We ran r2SCAN on a (110) film of ZrTiO4 (about 7 Å thick ({100} on the underlying tetragonal axes)) and found that its calculated band gap is 3.03 eV.
We ran r2SCAN on Pd3RhAs8(0001) surface [R-3, rhombohedral] (10.4 Å thick layer) and found that its calculated band gap is 0.00 eV.
We ran r²SCAN+rVV10 on the (100) surface of VPd2NiGe2 [P21/m] (18.6 Å film) and found that its calculated band gap is 0.00 eV.
When Ca4LaSe5 [I4/mmm] is calculated with HSE06, the calculated band gap is 0.00 eV.
When InSc2S(11-20) surface [R3m, rhombohedral] (7.0 Å thick layer) is calculated with HSE06, the calculated band gap is 0.00 eV.
When the (100) surface of Rb2GeBr2I2 [I4/mmm] (13.6 Å film) is calculated with r2SCAN, the calculated band gap is 1.61 eV.
When the (110) surface of InAsO4 [I41/amd] (9.7 Å film) is calculated with HSEsol, the calculated band gap is 3.56 eV.
We ran HSE06 on the (100) surface of CePdAl3 [I4mm] (6.4 Å film) and found that its calculated band gap is 0.00 eV. Measurements on bulk CePdAl3 (alloy, I4mm) find a band gap of 0 eV (metallic, no gap).